Simulation summary

| compound | symmetry | case | theory | result | measured |
|---|---|---|---|---|---|
| CsKCdS2 | P3m1 | - | LDA (VWN) | directional harmonic mean hole mass ⟨1/m_h*⟩⁻¹ 2.128 mₑ | - |
| IrMoNiW | Pmmm | - | hybrid DFT (HSE06) | calculated band gap 0.00 eV | - |
| TiRhAs | F-43m | -1% uniaxial strain along [111] | hybrid DFT (HSE06) | mean atomic volume 16.4 Å3/atom | unstrained TiRhAs (Pnma): volume = 14.88 Å³/atom (diffraction) |
| PdPtH6 | R-3 | - | hybrid DFT (HSE06) | mean atomic volume 8.7 Å3/atom | - |